Calculated properties

Crystal; Symmetry; Case; Method; Remark; Result; experiment
Si3CGe2; No. 20; neutral vacant Ge site (site 2 of 2), 24-atom host supercell; HSE06; -; "calculated widest gap near the Fermi level 0.294 eV; calculated gap between filled and empty levels 0.294 eV"; -
Mg2CdZn3Te6; No. 1; neutral vacant Zn site (site 2 of 3), 24-atom host supercell; HSE06; -; "calculated widest gap near the Fermi level 1.713 eV; calculated gap between filled and empty levels 0.000 eV; net spin moment of the cell 2 μB; largest spin moment on one atom 0.326 μB"; -
cubic ZnTe; -; substitutional Hf impurity at the Zn site, substituted fraction x = 1/16; DSH; -; "calculated widest gap near the Fermi level 1.657 eV; calculated gap between filled and empty levels 0.876 eV; net spin moment of the cell 2 μB; largest spin moment on one atom 0.889 μB"; undoped ZnTe (F-43m): band gap = 2.26 eV (298 K)
GeI2; No. 166; -; DD-r2SCANH; -; "calculated widest gap near the Fermi level 2.853 eV; calculated gap between filled and empty levels 2.853 eV"; GeI2 (P-3m1): band gap = 2.59 eV (optical measurement)
MgCdZn4Te6; No. 156; -; PBEsol+U; -; "calculated widest gap near the Fermi level 0.956 eV; calculated gap between filled and empty levels 0.956 eV"; -
PdTl2F6; No. 164; -; HSE06; -; "calculated widest gap near the Fermi level 3.680 eV; calculated gap between filled and empty levels 3.680 eV"; -
HgB2SnO6; No. 148; -; GW (G0W0@r2SCAN); -; "calculated widest gap near the Fermi level 3.767 eV; calculated gap between filled and empty levels 3.767 eV"; -
IrN2; P21/c; -; DD-PBE0; -; "calculated widest gap near the Fermi level 0.746 eV; calculated gap between filled and empty levels 0.746 eV"; -
CaNi4O8; No. 166; substitutional P impurity at the O site (site 2 of 2), P doping level: 3.12%; N12-SX; doubtful; "calculated widest gap near the Fermi level 1.192 eV; calculated gap between filled and empty levels 1.192 eV"; -
Se2S; No. 4; -; r2SCAN+D3(BJ); -; "calculated widest gap near the Fermi level 1.667 eV; calculated gap between filled and empty levels 1.667 eV"; -
CuSeO4; No. 15; neutral vacant Se site, 36-atom host supercell; LDA; -; "calculated widest gap near the Fermi level 1.512 eV; calculated gap between filled and empty levels 0.221 eV"; -
RbKAg2Te2; No. 164; substitutional Mn impurity at the Ag site, substituted fraction x = 1/8; AM05; doubtful: the moment doesn't fit the electron count, so bands are partly filled on this k-mesh; "calculated widest gap near the Fermi level 0.524 eV; calculated gap between filled and empty levels 0.000 eV"; -
Zr3Ge3N8; No. 44; neutral Li at an interstitial site, 28-atom host supercell; rMS-RPBEl; -; "calculated widest gap near the Fermi level 0.983 eV; calculated gap between filled and empty levels 0.000 eV"; -
GaAl3B4N8; No. 8; substitutional P impurity at the N site (site 3 of 8), substituted fraction x = 1/16; HSE06; -; "calculated widest gap near the Fermi level 2.759 eV; calculated gap between filled and empty levels 2.759 eV"; -
RuPSe; No. 14; substitutional Te impurity at the P site, Te doping level: 8.33%; r2SCAN+D3(BJ)-ATM; -; "calculated widest gap near the Fermi level 0.230 eV; calculated gap between filled and empty levels 0.000 eV"; -
ordered HfS0.8Se1.2; No. 2; -; PBE0; -; "calculated widest gap near the Fermi level 1.998 eV; calculated gap between filled and empty levels 1.998 eV"; HfS0.8Se1.2 (alloy, CdI2-type layered hexagonal, P-3m1): band gap = 1.54 eV (300 K, optical absorption)
Cd4ZnS4Te; Imm2; neutral S vacancy (site 3 of 4), 30-atom cell; HISS; -; "calculated widest gap near the Fermi level 1.900 eV; calculated gap between filled and empty levels 1.900 eV"; -
BaBr2; P31m; -; CAM-B3LYP; -; "calculated widest gap near the Fermi level 7.994 eV; calculated gap between filled and empty levels 7.994 eV"; -
chalcopyrite CuBSe2; -; -; HSE06; -; "calculated widest gap near the Fermi level 2.381 eV; calculated gap between filled and empty levels 2.381 eV"; -
AcGaF6; No. 166; -; HSE06; -; "calculated widest gap near the Fermi level 8.557 eV; calculated gap between filled and empty levels 8.557 eV"; -
8H-SiC; P63mc; Sn substituting for Si (site 4 of 4), 3.12% Sn; GFN1-xTB (tight binding); -; "calculated widest gap near the Fermi level 2.150 eV; calculated gap between filled and empty levels 2.150 eV"; undoped SiC (8H, P63mc): band gap = 2.86 eV (indirect, exciton gap)
CaMn2SnO6; No. 146; substitutional Ga impurity at the Sn site, substituted fraction x = 1/4; r2SCAN; -; "calculated widest gap near the Fermi level 0.654 eV; calculated gap between filled and empty levels 0.000 eV"; -
ordered Mg0.5Cd0.5S; No. 115; neutral Cd antisite on the S site, 32-atom host supercell; HSE06; -; "calculated widest gap near the Fermi level 2.491 eV; calculated gap between filled and empty levels 0.651 eV"; -
KMgTlSiTe4; No. 23; -; B1WC; -; "calculated widest gap near the Fermi level 2.415 eV; calculated gap between filled and empty levels 2.415 eV"; -